Simulation summary

Hf3Ti5N8 in P2/m / PET-OMat-S (machine-learned potential) / bulk modulus B_0: 253 GPa
SrBa2F6 in P-3m1, +1.12% shear strain between [0001] and [11-20] / MACE-MPA-0 (machine-learned potential) / total energy per atom referenced to zero strain: 0.198 meV per atom / shear stress: 0.289 GPa
Ga3AlAsSb3 in P3m1 / DFT-PBEsol (remark: doubtful: it includes the strain energy of another functional's geometry) / E_f: -0.14 eV atom⁻¹
Au2PdIn in P4/mmm, -1% biaxial strain in the (001) plane / rSCAN / DOS within ~0.2 eV of E_F: 0.388 states/eV per atom / average Fermi velocity: 7.758 10⁵ m/s
MnBi2Se2Te2 in R3m / rev-vdW-DF2 / net magnetic moment μ: 0.71 μ_B/atom
ordered AlP0.5As0.5 in R3m, -2.4% biaxial strain in the (11-20) plane / GW (G0W0 from PBE) / calculated lowest direct band-gap energy E_dir: 2.749 eV
Ag2Cu2Al in R3m, +3.6% uniaxial strain along [0001], other dimensions held / DFT-PBEsol / calculated band gap: 0.00 eV
SnGeSSe, sheet / LAK (remark: doubtful) / E_vac − E_VBM: 4.67 eV
Mg2CdZn5S8 in R3m / PET-OMat-S (machine-learned potential) / elastic constant C44: 21.96 GPa / Voigt-Reuss-Hill Poisson ratio ν_VRH: 0.314 / longitudinal sound velocity v_l (polycrystalline): 5.194 km/s / S-wave velocity of the polycrystalline material: 2.706 km/s / Debye temperature from elastic constants: 323.6 K
ordered SnS1.25Se0.75, free-standing 2D crystal, +0.5% uniaxial strain in its plane, at right angles to a shortest lattice vector / DFT (LDA) / mean NN distance: 2.585 Å / vertical distance between the top and bottom atoms: 3.055 Å / shortest Sn nearest-neighbour distance: 2.552 Å / largest Sn–ligand distance in the first coordination shell: 2.668 Å / in-plane transverse strain: -0.121 %
AlGaB4N6 in Pm, -3% biaxial strain in the (001) plane, other dimensions held / CHGNet 0.3.0 (machine-learned potential) / total energy per atom referenced to zero strain: 25.70 meV per atom / half-trace of the in-plane stress tensor (compression negative): -17.91 GPa
HfTaAlC in P-3m1 / SCAN (remark: doubtful: it includes the strain energy of another functional's geometry) / E_f: -0.65 eV atom⁻¹
PtPb3P2 in P1 / PET-OMat-S (machine-learned potential) / bulk modulus B_0: 50 GPa
bct Pa / PET-OMat-S (machine-learned potential) / Hill shear modulus: 35.66 GPa / VRH-averaged elastic modulus E: 93.89 GPa / elastic constant C11: 118.0 GPa / elastic constant C12: 106.5 GPa / elastic constant C13: 19.87 GPa / elastic constant C33: 241.1 GPa
GeSi3O8 in Pmmm, at 15 GPa / DFT-PBEsol / volume per atom: 7.9 A^3/atom
Hf5Zr2C7 in I4/mmm / PET-OMAD-S (machine-learned potential) (remark: without LO-TO splitting) / highest optical phonon frequency at Γ: 614 cm^-1
4H-ZnS, started as P63mc (form 1) / PBE+D3 / volume per atom: 19.9 A^3/atom [measured: volume = 19.81 Å³/atom (4-layer polytype, diffraction)]
TiSiC2 in P3m1, at 3 GPa / GLLB-SC (remark: doubtful) / conduction-band effective mass: 1.04 m_e
SnZrTiS6, free-standing 2D crystal / DFT-PBE / calculated band gap: 0.53 eV
Nb2Si4C5 in R-3m / optB88-vdW (remark: doubtful: it includes the strain energy of another functional's geometry) / E_f: -0.08 eV atom⁻¹
B4N3As in P3m1 / DFT-PBEsol / DOS within ~0.2 eV of E_F: 0.194 states/eV per atom
LiAlBr4 in P-4m2 / PET-OMat-S+D3(BJ) (machine-learned potential) / volume per atom: 24.2 A^3/atom
NbSnS2 in P6_3/mmc, at 6 GPa / DFT-PBEsol / DOS within ~0.2 eV of E_F: 0.278 states/eV per atom
hexagonal K3Bi in P6_3/mmc / PET-OMAD-S (machine-learned potential) / E_f: -0.38 eV atom⁻¹ [measured: formation enthalpy = -226.4 kJ/mol]
brookite TiO2 in Pbca, -1.5% biaxial strain in the (100) plane / SevenNet-0 (machine-learned potential) / volume per atom: 10.9 A^3/atom [measured: unstrained TiO2 (Pbca): volume = 10.72 Å³/atom (diffraction)]
fluorite-type PbF2 / DFT-PBE / static ε_r: 34.9 [measured: static permittivity = 29.3 (cubic, temperature doubtful, printed as about 20 K)]
CuSeO4 in Cmcm, +0.75% uniaxial strain along [100] / DFT-PBEsol / net magnetic moment μ: 0.17 μ_B/atom
AuInCl4 in R-3m / PBE+D3(BJ) / density: 5.043 g cm⁻³ / mean NN distance: 2.310 Å / cell parameter a: 5.536 Å / lattice parameter c: 16.88 Å / ⟨d⟩ from the Au site to its 2 NNs: 2.339 Å
BaSr2Nb3O9 in P4/mmm / SevenNet-0 (machine-learned potential) / elastic constant C44: 51.93 GPa / Voigt-Reuss-Hill Poisson ratio ν_VRH: 0.320 / longitudinal sound velocity v_l (polycrystalline): 6.699 km/s / S-wave velocity of the polycrystalline material: 3.444 km/s / Debye temperature from elastic constants: 477.7 K
La3AgGeS7 in P63, -2% biaxial strain in the (0001) plane / HSE06@PBE / calculated band gap: 3.31 eV [measured: unstrained La3AgGeS7 (hexagonal, P63): band gap = 2.5 eV]
PbZr3O4F6 in Fm-3m, -0.75% biaxial strain in the (001) plane / CHGNet 0.3.0 (machine-learned potential) / volume per atom: 12.1 A^3/atom
Mg3Zn4O7 in Cm, Cm order with 43% unlike pairs / DFT-r2SCAN / density: 4.475 g cm⁻³ / mean NN distance: 1.968 Å / cell parameter a: 14.06 Å / cell length b: 3.228 Å / lattice parameter c: 7.878 Å / ∠(a, c) of the conventional cell: 112.1 deg